Computed values

With r2SCAN meta-GGA, we obtain for a (0001) film of Co (thickness t ≈ 14 Å) a calculated electronic band gap of 0.00 eV. Calculations on VTiO4 (I-4m2, #119) with DFT (PBEsol) yield a mean atomic volume of 11.0 Å^3/atom. With DFT (PBEsol), we obtain for a sheet of Sn2Si2S2Te5Se an average nearest-neighbor distance of 2.534 angstrom, a height difference Δz between the highest and lowest atoms of 3.429 angstrom, a unit-cell parameter a of 7.608 angstrom, a b lattice parameter of 12.95 angstrom, a mean separation ⟨d⟩ between selenium and its 3 closest neighbors of 2.632 angstrom and a mean separation ⟨d⟩ between tellurium and its 3 closest neighbors of 2.790 angstrom. Calculations on an AlGaInN3(001) slab (P2_1, #4) (d_slab = 9.8 Å) with HSE06@PBE yield a calculated electronic band gap of 2.91 eV. With HSE06 hybrid DFT, we obtain for rhombohedral Al4C3 (R-3m) a calculated widest band gap in the vicinity of the Fermi level of 2.162 eV and a calculated energy gap between occupied and unoccupied states of 2.162 eV. In the lab, it shows a band gap of 2.3 eV (single crystal, optical absorption). Calculations on a neutral Ta vacancy in hexagonal Ta2N (P-31m, #162) (27-atom supercell) with DFT (PBE) yield a density of states within about 0.4 eV of the Fermi energy of 0.360 states/eV per atom. With r2SCAN meta-GGA, we obtain for InYBa2Te5 (P2_1, #4) a unit-cell parameter a of 4.570 angstrom, a b lattice parameter of 14.31 angstrom and a c-axis length of 10.49 angstrom. With DFT (PBE), we obtain for a (11-20) film of CaSi2 (about 8 Å thick) a unit-cell parameter a of 4.927 angstrom, a b lattice parameter of 6.738 angstrom, an average nearest-neighbor distance of 2.654 angstrom and a height difference Δz between the highest and lowest atoms of 6.371 angstrom. With r2SCAN meta-GGA, we obtain for a Zn2BeS2Se(010) slab (Imm2, #44) (d_slab = 5.6 Å) an average nearest-neighbor distance of 2.185 angstrom, a slab thickness between the outermost nuclei of 3.725 angstrom and a minimum atomic pair distance r_min of 2.115 angstrom. Calculations on Ag substituting for Pd in cubic Laves phase SrPd2 (Fd-3m) (1 in 16) with DFT (PBEsol) yield a density of states within about 0.4 eV of the Fermi energy of 0.450 states/eV per atom. Calculations on a Ga2CuAgO4(11-20) slab (P-6m2, #187) (d_slab = 7.5 Å) with SCAN yield an E_vac − E_CBM of 4.17 eV. Calculations on a ZrGeO4(010) slab (Cmmm, #65) (d_slab = 6.7 Å) with r2SCAN meta-GGA yield a calculated electronic band gap of 2.42 eV. With DFT (PBEsol), we obtain for neutral antisite Sb on the La sublattice in LaBa2SbO6 (R-3, #148) (40-atom supercell) a mean outward relaxation of the nearest neighbours around the defect of -0.075 angstrom and a largest atomic shift in the host crystal of 0.134 angstrom. Calculations on Sb2Se2Te (R-3m, #166) with PBE+D3(BJ) yield a unit-cell parameter a of 4.110 angstrom and a c-axis length of 28.59 angstrom. Experimentally, it has a = 4.12, c = 29.5 Å (hexagonal, single crystal, approximate, end of single-phase solid solution range). Calculations on InAlPAs (Pm, #6) with DFT (PBEsol) yield an electron effective mass of 0.10 m₀. With r2SCAN meta-GGA, we obtain for a neutral N vacancy (site 1 of 8) in SiGe5N8 (Pm, #6) (28-atom supercell, elemental reference states) an E_form of 3.90 eV. Calculations on a neutral Ta interstitial in NbTaSi2C4 (P3m1, #156) (32-atom supercell) with DFT (PBEsol) yield a largest atomic shift in the host crystal of 1.572 angstrom. Calculations on a SnGe(100) slab (C2/m, #12) (d_slab = 16.1 Å) with PW91 yield an E_vac − EF of 4.32 eV. Calculations on a Br substitutional on S (site 2 of 2) in Zr3S2Se4 (R3, #146) (1/8 substitution) with r2SCAN+D3(BJ)-ATM (remark: doubtful) yield a substitution energy of 0.08 eV. Calculations on a neutral H interstitial in AlGa2InO6 (R3, #146) (40-atom supercell, elemental reference states) with DFT (PBE) yield an E_form of 1.74 eV. With revTPSS, we obtain for vacancy-ordered double perovskite Cs2TeCl6 a calculated minimum direct energy gap of 2.926 eV. With vdW-DF-C09, we obtain for NbScS2Se2 (C2/m, #12) (remark: doubtful: it includes the strain energy of another functional's geometry) a ΔEf of -1.35 eV/atom. Calculations on an Ag2Se(001) slab (P2_12_12_1, #19) (d_slab = 3.8 Å) with DFT (PBE) yield an E_vac − E_CBM of 3.97 eV. Calculations on In8P6AsSb (Cm, #8) with AM05 yield a mean atomic volume of 27.4 Å^3/atom.